Simulation summary

Within DFT-r2SCAN, the (010) surface of TaAu5 (Amm2) (5.6 Å film) (remark: doubtful: the cells may differ in a second way, such as a distortion that only some of them made, so their differences needn't come from the stated change) is found to have a work function of 5.02 eV.
a (11-20)-oriented hexagonal NiAgS2 surface (P6_3/mmc, hexagonal) (slab thickness = 8.3 Å) was studied in DFT-r2SCAN, where its work function equals 5.17 eV.
Within DFT-PBEsol, a (11-20)-oriented rhombohedral Al2Pt4LaMg surface (R-3m, rhombohedral) (slab thickness = 8.6 Å) is found to have a work function of 4.23 eV.
a (100)-oriented tetragonal RhFeBaAs2 surface (I-4m2, tetragonal) (slab thickness = 4.0 Å) was studied in DFT-PBEsol, where its work function equals 4.41 eV.
The (010) surface of NiPS (P21/c) (8.2 Å film) was studied in DFT-r2SCAN, where its work function equals 5.37 eV.
A (101) film of CaCoSb2 (about 8 Å thick (on the ordered crystal's own axes), with P for the outermost Sb) was studied in DFT-r2SCAN, where its work function equals 4.21 eV.
Within DFT-r2SCAN, a (110)-oriented tetragonal Au2Pd2V surface (I4/mmm, tetragonal) (slab thickness = 5.9 Å) is found to have a work function of 4.88 eV.
Within DFT-PBEsol, a (010)-oriented monoclinic Cu2LaF6 surface (C2/m, monoclinic) (slab thickness = 4.1 Å) is found to have a work function of 5.47 eV.
A (110)-oriented film of Ni4PtFeMn4 (slab thickness of about 9 Å, indexed in the ordered cell, Mn atoms nearest the surface replaced with Pd) was studied in DFT-r2SCAN, where its work function equals 4.46 eV.
Within DFT-r2SCAN, the (101) surface plane of tetragonal nickel monosilicide (NiSi) (P4/mmm, tetragonal) (slab thickness = 10.1 Å) is found to have a work function of 4.75 eV. As measured, NiSi (Pnma) has a work function of 4.7 eV.
a (100)-oriented tetragonal TaZrSi surface (P4/nmm, tetragonal) (slab thickness = 9.5 Å) was studied in HISS, where its work function equals 4.11 eV.
a (001)-oriented cubic Zn2Ti3N surface (P4_132, cubic) (slab thickness = 5.1 Å) was studied in DFT (LDA), where its work function equals 3.78 eV.
Within DFT-PBEsol, a (11-20)-oriented rhombohedral Sr2P surface (R-3m, rhombohedral) (slab thickness = 8.8 Å) is found to have a work function of 2.53 eV.
Within GAM, a (010)-oriented monoclinic CuGe2P3 surface (Cc, monoclinic) (slab thickness = 11.3 Å) (remark: doubtful) is found to have a work function of 4.70 eV.
Within SG4, the (10-10) surface of Ti6GeSi2 (P-62m) (5.9 Å film) is found to have a work function of 3.95 eV.
Within DFT (LDA), the (001) surface plane of cubic diyttrium carbide (Y2C) (Fd-3m, cubic) (slab thickness = 7.7 Å) is found to have a work function of 2.25 eV. When Y2C (R-3m) is measured, the work function is 2.9 eV (polycrystal, photoelectron spectroscopy).